Calculated properties

PBEsol, of the electrons alone, at long wavelengths gives Ca7Si16O39 in R3 a refractive index of 1.544 and a birefringence of 0.057.
HSE06 predicts that HfGaSb in Fdd2 has a calculated band gap of 0.0 eV.
HSE06 predicts that TlNbS3 in P21/c has a calculated band gap of 1.0 eV.
r²SCAN, of the electrons alone, at long wavelengths gives Sr2PaP3 in C2/m a refractive index of 3.189 and a birefringence of 0.179.
r²SCAN+rVV10 gives ordered GaSb0.5As0.5 in Pna2_1 a bulk modulus of 64 GPa.
r²SCAN+rVV10 gives La4O in Pm-3m an energy of formation of -1.2 eV per atom.
r2SCAN gives Cs3Cu2NbTe4I2 in I-42m a shear modulus of 2 GPa and a Young's modulus of 7 GPa.
Boltzmann equation in r²SCAN+rVV10 predicts that Mo2SiSe2S4 in C2/m has a share of the lattice thermal conductivity that is tunnelling between modes at 300 K by the Boltzmann equation in r2SCAN of 1.00 %, a ratio of the best direction's lattice thermal conductivity to the worst's at 300 K by the Boltzmann equation in r2SCAN of 36.05, a lattice thermal conductivity in its worst direction at 300 K by the Boltzmann equation in r2SCAN of 1.40 W/(m K), a mean width of the phonons, as a share of their frequency, at 300 K by the Boltzmann equation in r2SCAN of 0.50 % and a mean lattice thermal conductivity in r2SCAN (with dispersion forces for layers and chains) at 300 K of 31.5 W/(m K).
r²SCAN+U gives KCoMn2O6 in P-31m (remark: the magnetic order is undecided) a net moment of 0.6 μB per atom.
r²SCAN+rVV10 gives BiSnTe in P-3m1 a transmittance of daylight through a film 10 nm thick of 15 %, a plasmonic quality −ε1/ε2 at 633 nm of 0.11, a reflectance at 633 nm of 64 %, a contrast of the reflectance between polarisations at 633 nm of 3 points, a mean ε2 of the transitions between bands from 800 to 2500 nm of 39.0 and a mean absorption of a small sphere in water from 700 to 1350 nm of 2.7 μm² per μm³.
AMSET without the carriers' screening of phonons (r²SCAN's bands fitted to HSE06's, with spin-orbit coupling) predicts that GaRh3O6 in R3 (temperature: 900, bands: hse06, carriers: electrons, doping: 19) has a Seebeck coefficient with 10¹⁹ electrons per cm³ at 900 K by AMSET of -640 μV/K, a peak power factor with electrons at 900 K by AMSET of 20.6 μW/(cm K²), a peak power factor with electrons at 900 K by AMSET along the best axis of 21.5 μW/(cm K²), a ratio of the best axis's peak power factor with electrons at 900 K by AMSET to the worst axis's at that doping of 1.1 and a peak figure of merit with electrons at 900 K for an assumed lattice of 1.28.
r2SCAN gives Ba2YbSc2S6 in C2/c a shear modulus of 29 GPa and a Young's modulus of 74 GPa.
r2SCAN predicts that a (130)-oriented PrRe4B4 surface in P4_2/n has a work function of 4.3 eV.
r2SCAN predicts that RuSiP3 in P-31c has a density of 4.94 g/cm³, an energy above competing phases of 143 meV/atom, a cohesive energy of 4.61 eV/atom and a states at Fermi level of 0.03 per eV per atom.
Boltzmann equation in PET-MAD, on a structure that the potential relaxed and DFT didn't predicts that Sr2ZnN2 in I4/mmm (temperature: 300) has a share of the lattice thermal conductivity that is tunnelling between modes at 300 K by the Boltzmann equation in a learned potential of 3.48 %, a share of the heat-carrying phonons' scattering that is by four-phonon collisions at 300 K by the Boltzmann equation in a learned potential of 6.6 %, a free path beyond which half of the heat is carried at 300 K by the Boltzmann equation in a learned potential of 17.3 nm, a lattice thermal conductivity along a at 300 K by the Boltzmann equation in a learned potential of 5.44 W/(m K), a lattice thermal conductivity along b at 300 K by the Boltzmann equation in a learned potential of 5.44 W/(m K) and a lattice thermal conductivity along c at 300 K by the Boltzmann equation in a learned potential of 6.16 W/(m K).
r²SCAN+rVV10 predicts that a (0001)-oriented ordered AgMg2.5Cd1.5I9 surface in P321 has a surface energy of 0.1 J/m².
HSE06 predicts that ordered Na2Ga0.5Al0.5TaO5 in Cc has a calculated band gap of 4.3 eV.
r²SCAN+rVV10 gives VSi2N4 in P6_3/mmc (remark: the magnetic order is undecided) a largest atomic moment of 0.79 μB, a magnetisation of 0.17 T and a lead of parallel spins over the best other order of 0.0 meV per magnetic atom.
r2SCAN gives a (11-22)-oriented PbCu3Ti2O7 surface in P6_3/mcm (remark: perhaps lowered by a distortion) a surface energy of 0.3 J/m².
r2SCAN gives C14H3F4 in P-6 a width of the clear window above the lowest plasmon of 1.20 eV, a width of the hyperbolic range of photon energy of 1.44 eV, a chroma C* of 22, a lightness L* of 24, a redness a* of 8 and a yellowness b* of -20.
Experimentally, GeN2 (Pa-3) has a bulk modulus of 284 GPa. r2SCAN predicts that pyrite-type GeN2 in Pa-3 has a bulk modulus of 274 GPa.
r2SCAN gives the (211) surface of ScWC in F-43m a surface energy of 2.1 J/m².
r2SCAN predicts that Cr5B3 in I4/mcm has a bulk modulus of 311 GPa.
r2SCAN predicts that FeGeS in Pmn2_1 has a shear modulus of 119 GPa and a Young's modulus of 278 GPa.